Simulation summary

Task: estimate the PBE0 result for VInO₄ (Cmcm).
Answer: orientation-averaged shear modulus G 46.5 GPa, polycrystalline elastic modulus E 119 GPa, isotropic Poisson ratio ν 0.281, elastic constant C11 220 GPa, elastic constant C12 71.8 GPa and elastic constant C13 77.2 GPa

Q: What does r²SCAN+rVV10 give for scheelite-type LuLiF₄?
A: The orientation-averaged shear modulus G is 34.9 GPa, the polycrystalline elastic modulus E is 93.6 GPa, the isotropic Poisson ratio ν is 0.339, the elastic constant C11 is 142 GPa, the elastic constant C12 is 62.8 GPa and the elastic constant C13 is 71.1 GPa.

Measurements on Ni5La (P6/mmm) find a shear modulus of 62.34 GPa (polycrystal, 0 K, resonant ultrasound), a Young's modulus of 162.8 GPa (0 K, resonant ultrasound), a Poisson's ratio of 0.31 (ultrasound), a C11 of 190 GPa (hexagonal), a C12 of 96.9 GPa (hexagonal) and a C13 of 84.8 GPa (hexagonal).
Q: What does optB88-vdW give for CaCu5-type Ni₅La?
A: The orientation-averaged shear modulus G is 57.0 GPa, the polycrystalline elastic modulus E is 151 GPa, the isotropic Poisson ratio ν is 0.320, the elastic constant C11 is 205 GPa, the elastic constant C12 is 113 GPa and the elastic constant C13 is 91.0 GPa.

Measurements on KCl (Fm-3m) find a shear modulus of 9.59 GPa (rock salt, single crystal, 298 K, Hill average of single-crystal elastic constants, ultrasonic pulse), a Young's modulus of 25 GPa (cubic, polycrystal, 293 K), a Poisson's ratio of 0.277 (isotropic average of measured elastic constants), a C11 of 40.78 GPa and a C12 of 7 GPa (single crystal, ultrasonic).
Task: estimate the r²SCAN0 result for KCl.
Answer: orientation-averaged shear modulus G 10.5 GPa, polycrystalline elastic modulus E 26.6 GPa, isotropic Poisson ratio ν 0.267, elastic constant C11 45.3 GPa, elastic constant C12 5.9 GPa and elastic constant C13 5.9 GPa

Task: estimate the HSEsol result for CuRb₂Cl₄ (Cmce).
Answer: orientation-averaged shear modulus G 8.88 GPa, polycrystalline elastic modulus E 22.9 GPa, isotropic Poisson ratio ν 0.290, elastic constant C11 42.7 GPa, elastic constant C12 11.1 GPa and elastic constant C13 11.1 GPa

Experimentally, YAl3B4O12 (R32) has a C11 of 404.7 GPa (295 K, ultrasonic pulse-echo), a C12 of 211.4 GPa (295 K, ultrasonic pulse-echo) and a C13 of 97.5 GPa (295 K, ultrasonic pulse-echo).
Task: estimate the LAK result for YAB (YAl₃B₄O₁₂) (R32).
Answer: orientation-averaged shear modulus G 93.8 GPa, polycrystalline elastic modulus E 244 GPa, isotropic Poisson ratio ν 0.302, elastic constant C11 419 GPa, elastic constant C12 209 GPa and elastic constant C13 97.5 GPa

Experimentally, Mg2Sn (Fm-3m) has a shear modulus of 34.2 GPa (Voigt average from measured stiffnesses), a C11 of 82.4 GPa (300 K) and a C12 of 20.8 GPa (300 K).
Task: estimate the vdW-DF3-opt2 result for antifluorite Mg2Sn (Fm-3m).
Answer: orientation-averaged shear modulus G 29.0 GPa, polycrystalline elastic modulus E 70.6 GPa, isotropic Poisson ratio ν 0.220, elastic constant C11 74.3 GPa, elastic constant C12 25.8 GPa and elastic constant C13 25.8 GPa

When Pb (Fm-3m) is measured, the shear modulus is 5.5 GPa (fcc), the Young's modulus is 16 GPa (thin rod), the Poisson's ratio is 0.43 (298 K), the C11 is 48 GPa (single crystal, 298 K) and the C12 is 42 GPa (cubic, single crystal, 298 K, adiabatic).
Task: estimate the revPBE result for fcc Pb.
Answer: orientation-averaged shear modulus G 10.5 GPa, polycrystalline elastic modulus E 28.7 GPa, isotropic Poisson ratio ν 0.368, elastic constant C11 43.9 GPa, elastic constant C12 32.4 GPa and elastic constant C13 32.4 GPa

In the lab, TmZn (Pm-3m) shows a shear modulus of 38.1 GPa (single crystal, 300 K, Hill average of measured single-crystal elastic constants), a Young's modulus of 97 GPa (single crystal, 300 K, Hill average of measured single-crystal elastic constants), a Poisson's ratio of 0.27 (single crystal, 300 K, Hill average of measured single-crystal elastic constants), a C11 of 103.03 GPa (300 K) and a C12 of 55.2 GPa (at 300 K).
Q: What does r²SCAN+rVV10 give for TmZn (Pm-3m)?
A: The orientation-averaged shear modulus G is 42.8 GPa, the polycrystalline elastic modulus E is 108 GPa, the isotropic Poisson ratio ν is 0.261, the elastic constant C11 is 111 GPa, the elastic constant C12 is 57.4 GPa and the elastic constant C13 is 57.4 GPa.

In experiments on ZrCaO3 (Pnma), the Young's modulus is 180 GPa (ceramic).
Task: estimate the revTPSS result for orthorhombic ZrCaO₃.
Answer: orientation-averaged shear modulus G 88.8 GPa, polycrystalline elastic modulus E 224 GPa, isotropic Poisson ratio ν 0.260, elastic constant C11 296 GPa, elastic constant C12 86.3 GPa and elastic constant C13 113 GPa

Measurements on CsPbCl3 (Pm-3m) find a shear modulus of 5.67 GPa (cubic perovskite, single crystal, 323 K, isotropic Hill average from single-crystal elastic constants, ultrasonic pulse) and a Poisson's ratio of 0.373 (cubic perovskite, single crystal, 323 K, isotropic Hill average from single-crystal elastic constants, ultrasonic pulse).
Q: What does r²SCAN+D4 give for cubic CsPbCl3 (Pm-3m)?
A: The orientation-averaged shear modulus G is 10.7 GPa, the polycrystalline elastic modulus E is 28.1 GPa, the isotropic Poisson ratio ν is 0.315, the elastic constant C11 is 59.4 GPa, the elastic constant C12 is 8.3 GPa and the elastic constant C13 is 8.3 GPa.

Task: estimate the HSEsol result for RhSb3 (Im-3).
Answer: orientation-averaged shear modulus G 66.5 GPa, polycrystalline elastic modulus E 166 GPa, isotropic Poisson ratio ν 0.250, elastic constant C11 220 GPa, elastic constant C12 56.7 GPa and elastic constant C13 56.7 GPa

In experiments on Ho (P63/mmc), the shear modulus is 27.24 GPa, the Young's modulus is 64.8 GPa (hcp, 300 K), the Poisson's ratio is 0.231 (hcp, 300 K), the C11 is 77.2 GPa (hcp, 300 K), the C12 is 25.6 GPa (295 K, measured values compiled by Hearmon) and the C13 is 21 GPa (295 K, measured values compiled by Hearmon).
Task: estimate the rev-vdW-DF2 result for hcp Ho (P6₃/mmc).
Answer: orientation-averaged shear modulus G 27.1 GPa, polycrystalline elastic modulus E 67.5 GPa, isotropic Poisson ratio ν 0.244, elastic constant C11 75.7 GPa, elastic constant C12 21.9 GPa and elastic constant C13 27.9 GPa

As measured, Zr3Al (Pm-3m) has a Young's modulus of 135 GPa (L1_2).
Task: estimate the SCAN result for Zr3Al (Pm-3m).
Answer: orientation-averaged shear modulus G 56.9 GPa, polycrystalline elastic modulus E 144 GPa, isotropic Poisson ratio ν 0.263, elastic constant C11 151 GPa, elastic constant C12 75.9 GPa and elastic constant C13 75.9 GPa

In the lab, Al3Sc (Pm-3m) shows a shear modulus of 68 GPa (L1_2, 298 K), a Young's modulus of 166 GPa (L1_2, 298 K) and a Poisson's ratio of 0.201.
Task: estimate the PBE result for L12 Al₃Sc.
Answer: orientation-averaged shear modulus G 69.9 GPa, polycrystalline elastic modulus E 165 GPa, isotropic Poisson ratio ν 0.183, elastic constant C11 180 GPa, elastic constant C12 40.5 GPa and elastic constant C13 40.5 GPa

Measurements on Al2Gd (Fd-3m) find a C11 of 169.3 GPa (4 K, measured elastic constants) and a C12 of 34.92 GPa (4 K, measured elastic constants).
Task: estimate the HSE06+D3 result for Al₂Gd (Fd3̄m).
Answer: orientation-averaged shear modulus G 78.4 GPa, polycrystalline elastic modulus E 182 GPa, isotropic Poisson ratio ν 0.163, elastic constant C11 201 GPa, elastic constant C12 34.8 GPa and elastic constant C13 34.8 GPa

In the lab, NdPO4 (P21/c) shows a shear modulus of 63 GPa (polycrystal) and a Young's modulus of 157 GPa (monazite).
Task: estimate the vdW-DF2 result for NdPO₄ (P2₁/c).
Answer: orientation-averaged shear modulus G 54.7 GPa, polycrystalline elastic modulus E 141 GPa, isotropic Poisson ratio ν 0.289, elastic constant C11 233 GPa, elastic constant C12 64.3 GPa and elastic constant C13 67.5 GPa

In the lab, MoSi2 (I4/mmm) shows a shear modulus of 166.5 GPa (tetragonal, sample density 6.041 g/cm3, about 97% dense), a Young's modulus of 440 GPa (at room temperature), a Poisson's ratio of 0.165 (tetragonal, about 95% dense, 5.991 g/cc), a C11 of 417 GPa, a C12 of 115 GPa (C11b, single crystal, 0 K values) and a C13 of 87.5 GPa (C11b, single crystal, 0 K values).
Q: What does r²SCAN+D4 give for alpha-MoSi2 (I4/mmm)?
A: The orientation-averaged shear modulus G is 201 GPa, the polycrystalline elastic modulus E is 465 GPa, the isotropic Poisson ratio ν is 0.157, the elastic constant C11 is 429 GPa, the elastic constant C12 is 119 GPa and the elastic constant C13 is 96.5 GPa.

When EuB6 (Pm-3m) is measured, the C11 is 415 GPa (single crystal, 200 K, ultrasonic) and the C12 is 42 GPa (single crystal, 200 K, ultrasonic).
Task: estimate the r²SCAN0 result for EuB₆ (Pm3̄m).
Answer: orientation-averaged shear modulus G 124 GPa, polycrystalline elastic modulus E 294 GPa, isotropic Poisson ratio ν 0.190, elastic constant C11 456 GPa, elastic constant C12 9.4 GPa and elastic constant C13 9.4 GPa

As measured, Ca3Ga3TaSi2O14 (P321) has a C11 of 156.4 GPa (296 K, at constant electric field), a C12 of 74.6 GPa (296 K, at constant electric field) and a C13 of 85.5 GPa (impedance and pulse-echo).
Q: What does r²SCANh give for Ca3Ga3TaSi2O14 (P321)?
A: The orientation-averaged shear modulus G is 42.3 GPa, the polycrystalline elastic modulus E is 113 GPa, the isotropic Poisson ratio ν is 0.336, the elastic constant C11 is 164 GPa, the elastic constant C12 is 78.6 GPa and the elastic constant C13 is 81.6 GPa.

As measured, VN (Fm-3m) has a shear modulus of 159 GPa (isotropic average) and a Young's modulus of 357 GPa (NaCl type). As measured, VN (Fm-3m) has a Poisson's ratio of 0.256 (film, VRH average of measured elastic constants) and a C11 of 533 GPa (film, line-focus acoustic microscopy). As measured, VN (cubic, Fm-3m) has a C12 of 142 GPa (epitaxial single-crystal film on MgO(001), 2.6 um thick, SAW velocity directional variation).
Q: What does LDA give for cubic VN?
A: The orientation-averaged shear modulus G is 181 GPa, the polycrystalline elastic modulus E is 466 GPa, the isotropic Poisson ratio ν is 0.289, the elastic constant C11 is 734 GPa, the elastic constant C12 is 186 GPa and the elastic constant C13 is 186 GPa.

Experimentally, Al2BeO4 (Pnma) has a shear modulus of 158.58 GPa (olivine, 298 K, Hill average from single-crystal constants, ultrasonic pulse), a Young's modulus of 451 GPa (alexandrite) and a Poisson's ratio of 0.3.
Task: estimate the HSE06 result for chrysoberyl (Al₂BeO₄).
Answer: orientation-averaged shear modulus G 163 GPa, polycrystalline elastic modulus E 397 GPa, isotropic Poisson ratio ν 0.221, elastic constant C11 446 GPa, elastic constant C12 128 GPa and elastic constant C13 112 GPa

Task: estimate the revPBE result for FeGeO₆H₆ (P1).
Answer: orientation-averaged shear modulus G 40.6 GPa, polycrystalline elastic modulus E 99.8 GPa and isotropic Poisson ratio ν 0.228

Q: What does LAK give for TbB4 (P4/mbm)?
A: The orientation-averaged shear modulus G is 155 GPa, the polycrystalline elastic modulus E is 365 GPa, the isotropic Poisson ratio ν is 0.175, the elastic constant C11 is 471 GPa, the elastic constant C12 is 75.8 GPa and the elastic constant C13 is 33.6 GPa.

In the lab, NbIr (P4/mmm) shows a Young's modulus of 268 GPa (L1_0).
Q: What does vdW-DF2 give for NbIr (P4/mmm)?
A: The orientation-averaged shear modulus G is 85.9 GPa, the polycrystalline elastic modulus E is 227 GPa, the isotropic Poisson ratio ν is 0.325, the elastic constant C11 is 360 GPa, the elastic constant C12 is 119 GPa and the elastic constant C13 is 157 GPa.

In experiments on Gd3Ga5O12 (Ia-3d), the shear modulus is 88.25 GPa (garnet, single crystal, 298 K, Hill average of single-crystal constants, adiabatic, ultrasonic pulse), the Young's modulus is 225 GPa (garnet, single crystal, average from measured elastic constants, Brillouin scattering), the Poisson's ratio is 0.281 (garnet, single crystal, 298 K, Hill average of single-crystal constants, adiabatic, ultrasonic pulse), the C11 is 285.9 GPa (garnet, single crystal, 293 K, sample labelled [110]) and the C12 is 114.9 GPa (garnet, single crystal, 293 K, sample labelled [110]).
Q: What does r²SCAN+rVV10 give for Gd3Ga5O12 (Ia-3d)?
A: The orientation-averaged shear modulus G is 87.2 GPa, the polycrystalline elastic modulus E is 225 GPa, the isotropic Poisson ratio ν is 0.290, the elastic constant C11 is 291 GPa, the elastic constant C12 is 122 GPa and the elastic constant C13 is 122 GPa.

Task: estimate the HSE06+D3 result for CrNaSi₂O₆ (C2/c).
Answer: orientation-averaged shear modulus G 82.5 GPa, polycrystalline elastic modulus E 206 GPa, isotropic Poisson ratio ν 0.249, elastic constant C11 241 GPa, elastic constant C12 95.7 GPa and elastic constant C13 62.9 GPa

Experimentally, Y2O3 (Ia-3) has a shear modulus of 67 GPa, a Young's modulus of 165 GPa (cubic, ceramic), a Poisson's ratio of 0.298 (293 K), a C11 of 224 GPa (cubic) and a C12 of 112 GPa (cubic).
Q: What does LAK give for cubic Y₂O₃?
A: The orientation-averaged shear modulus G is 66.0 GPa, the polycrystalline elastic modulus E is 172 GPa, the isotropic Poisson ratio ν is 0.303, the elastic constant C11 is 219 GPa, the elastic constant C12 is 108 GPa and the elastic constant C13 is 108 GPa.

In experiments on MnF2 (P42/mnm), the shear modulus is 31.65 GPa (rutile, 300 K, Hill average of single-crystal constants, pulse ultrasonic), the Poisson's ratio is 0.343 (rutile, 298 K, Hill average from single-crystal elastic constants, resonance), the C11 is 100.2 GPa (rutile, single crystal, resonance frequency), the C12 is 78 GPa (rutile, single crystal, resonance frequency) and the C13 is 70.9 GPa (rutile, single crystal, ultrasonic light diffraction).
Q: What does LDA give for rutile MnF₂?
A: The orientation-averaged shear modulus G is 27.3 GPa, the polycrystalline elastic modulus E is 75.6 GPa, the isotropic Poisson ratio ν is 0.384, the elastic constant C11 is 119 GPa, the elastic constant C12 is 103 GPa and the elastic constant C13 is 90.7 GPa.

Q: What does r²SCAN0 give for RuO₂ (Pa3̄)?
A: The orientation-averaged shear modulus G is 167 GPa, the polycrystalline elastic modulus E is 427 GPa, the isotropic Poisson ratio ν is 0.275, the elastic constant C11 is 488 GPa, the elastic constant C12 is 231 GPa and the elastic constant C13 is 231 GPa.

Q: What does r2SCAN give for otavite (CdCO₃) (R3̄c)?
A: The orientation-averaged shear modulus G is 35.9 GPa, the polycrystalline elastic modulus E is 96.9 GPa, the isotropic Poisson ratio ν is 0.348, the elastic constant C11 is 193 GPa, the elastic constant C12 is 100 GPa and the elastic constant C13 is 81.3 GPa.

Q: What does optB88-vdW give for monoclinic CsH₂PO₄ (P2₁/m)?
A: The orientation-averaged shear modulus G is 11.6 GPa, the polycrystalline elastic modulus E is 30.4 GPa, the isotropic Poisson ratio ν is 0.305, the elastic constant C11 is 83.9 GPa, the elastic constant C12 is 15.5 GPa and the elastic constant C13 is 11.2 GPa.